Computed values

r²SCAN+rVV10 run on MgSn2(BO3)2 (space group R-3) finished: volume = 13 Å³/atom
r2SCAN run on TmCuTeS (space group P2_1/c) finished: volume = 21 Å³/atom
r²SCAN+U run on VO (space group Cmcm) finished: volume = 10 Å³/atom; vs expt.: VO (Fm-3m): volume = 8.57 Å³/atom (diffraction)
PBE run on DyPd2In (space group Fm-3m) finished: volume = 20 Å³/atom; vs expt.: volume = 18.97 Å³/atom (diffraction)
r2SCAN run on Li4Mn2AgAs3 (space group Pmm2) finished: volume = 17 Å³/atom
r2SCAN run on Y2RuRh (space group Fm-3m) finished: volume = 20 Å³/atom
r2SCAN run on FeOCl (space group Pmmn) finished: volume = 17 Å³/atom; vs expt.: volume = 16.47 Å³/atom (diffraction)
r²SCAN+D4 run on S8O (space group Cm) finished: volume = 26 Å³/atom; vs expt.: S8O (Pca21): volume = 23.66 Å³/atom (diffraction)